DFT results

| Crystal | Symmetry | Case | Theory | Remark | Result | measured |
|---|---|---|---|---|---|---|
| LiSr₈Cu₃As₇O₃₂Cl | #1 | - | r2SCAN+U | - | magnetic moment 0.00 μ_B/atom | - |
| TiSi2AsPS2 | Pnma | - | r2SCAN | - | atomic volume 21.9 A^3/atom | - |
| CsKAgSeBr | Cmc21 | - | r2SCAN+rVV10 | - | atomic volume 33.6 A^3/atom | - |
| pyrite-type NiP₂(100) surface | - | without spin polarization | r2SCAN | - | electron work function 4.97 eV | - |
| TaAlNi₂O₆ | #146 | - | r2SCAN+U | - | largest atomic magnetic moment 1.71 Bohr magnetons; μ_0M_s 0.00 T; ferromagnetic stabilization energy relative to the lowest competing magnetic order -3 meV per magnetic atom | - |
| CsGa₄O₄H₃F₈(20-1) surface | #8 | - | r2SCAN | - | surface energy 0.55 J/m^2 | - |
| PdSc(110) surface | #221 | - | r2SCAN | - | surface energy 1.28 J/m^2 | - |
| CoLaSi₂ | #63 | - | r2SCAN | the magnetic order is undecided | magnetic moment 0.00 μ_B/atom | - |
| Hf₂GeSb | #194 | - | r2SCAN | - | average surface energy of the equilibrium crystal shape 1.36 J/m^2; area fraction of the dominant facet family in the Wulff shape 47 %; flatness of the Wulff construction 1; elongation of the equilibrium crystal shape 1.33; Wulff crystal sphericity 0.94; ΔEf (5 nm particle) -0.463 eV atom⁻¹ | - |
| Sn₂Ir | #225 | - | r2SCAN | - | volumetric mass density 11.06 g/cm^3; decomposition energy (negative if stable) -45 meV/atom; cohesive energy (E_coh) 4.85 eV atom⁻¹; electronic DOS g(EF) 0.40 per eV per atom | - |
| BeCd₅K₁₂Te₁₁ | #1 | neutral vacant Cd site (VCd) | r2SCAN+rVV10 | - | change in net magnetic moment per vacancy 0.00 Bohr magnetons | - |
| Cu₄PdY | #216 | - | r2SCAN | - | magnetic moment 0.00 μ_B/atom | - |
| Pt₂CoSc₃ | #65 | neutral vacant Co site (VCo), at the Co-rich extreme | r2SCAN | - | formation energy E_f 0.94 eV | - |
| MoCrO₄ | #109 | u: Mo 3.7 | r2SCAN+U with 3.7 eV on Mo | - | oxygen evolution overpotential η 0.37 V; ΔG_O* − ΔG_OH* 1.38 eV; Gibbs free energy of OH adsorption 0.91 eV | - |
| Zn₇GeS₈H₈Cl₈ | #1 | - | r2SCAN | - | atomic volume 20.9 A^3/atom | - |
| WO₃ | #161 | - | r2SCAN | - | atomic volume 13.5 A^3/atom | WO3 (P21/c): volume = 13.24 Å³/atom (diffraction) |
| MoZn4In7Sn4Sb15Br | P1 | - | r2SCANh | - | computed energy band gap 0.36 eV | - |
| Al₂RhLa | #63 | - | r2SCAN | - | atomic volume 20.7 A^3/atom | - |
| Pr7Ni3 | P63mc | - | r2SCAN | - | ΔEf -0.15 eV atom⁻¹ | - |
| ScNdGe(001) surface | #139 | - | r2SCAN | - | electron work function 2.41 eV | - |
| InNi₄Y | #65 | - | r2SCAN | - | volumetric mass density 8.09 g/cm^3; decomposition energy (negative if stable) 54 meV/atom; cohesive energy (E_coh) 4.50 eV atom⁻¹; electronic DOS g(EF) 0.63 per eV per atom | - |
| RhCuO₂(10-11) surface | #194 | - | r2SCAN+U | - | surface energy 1.53 J/m^2 | - |
| Mo₃Sb₂O₁₂(110) surface | #60 | - | r2SCAN | - | surface energy 0.27 J/m^2 | - |
| La6Rh5 | Pnnm | - | r2SCAN | - | K0 67 GPa | - |
| AgBi₈Sc₇B₁₆O₄₈ | #2 | - | r2SCANh | - | magnetic moment 0.00 μ_B/atom | - |
| Bi₂SeS₂ | #62 | - | the study of doping limits (r2SCAN, against HSE06's band edges) | - | n-type doping limit below the CBM 0.07 eV | - |
| V₂Ta₂C₃ | #12 | - | r2SCAN | - | modulus of rigidity (G) 143 GPa; Young's modulus of elasticity 360 GPa | - |
| MgMnSiO4 | Pnma | - | r2SCAN+U | - | ΔEf -2.85 eV atom⁻¹ | - |
| CuNi₁₂O₁₆H₁₀F₄ | #12 | - | r2SCAN+U | the magnetic order is undecided | largest atomic magnetic moment 1.69 Bohr magnetons; μ_0M_s 0.22 T; unsigned degree of spin polarisation at EF 100 %; ferromagnetic stabilization energy relative to the lowest competing magnetic order -46 meV per magnetic atom | - |
| VAlO₃ | #148 | - | r2SCAN | the magnetic order is undecided | largest atomic magnetic moment 1.46 Bohr magnetons; μ_0M_s 0.00 T | - |
| WO(PO4)F | Cmcm | - | HSE06+D3 | - | computed smallest valence-to-conduction band separation at the same k-point 4.83 eV; computed band gap including spin-orbit coupling 4.58 eV; volumetric mass density 4.11 g/cm^3; decomposition energy (negative if stable) 54 meV/atom | - |
| MgPrCsTe₃(010) surface | #63 | against: GaAs | HSE06, as a correction to r2SCAN+rVV10 | 4f levels left out | ionisation potential at the HSE06 level 3.66 eV; HSE06 electron affinity 1.39 eV | - |